Q: What does GGA-PBEsol give for AgSn3 (space group P-6m2, No. 187) (remark: doubtful)?
A: The mean Fermi velocity is 9.978 10⁵ m/s.

Q: What does GGA-PBE give for rock-salt lead(II) selenide?
A: The energy of formation is -0.6 eV/atom.
Experimentally, it has a formation enthalpy of -102.9 kJ/mol (298 K).

Task: estimate the GW (G0W0 from PBE) result for zinc-blende AlP (space group F-43m) (+2.25% shear strain between [001] and [110]).
Answer: theoretical band gap 2.2 eV
Experiment gives unstrained AlP (zincblende, F-43m) a band gap of 2.4 eV (indirect).

Task: estimate the GGA-PBEsol result for lonsdaleite-type tin.
Answer: volume 35 Å³/atom
As measured, Sn (I41/amd) has a volume of 27.05 Å³/atom (diffraction).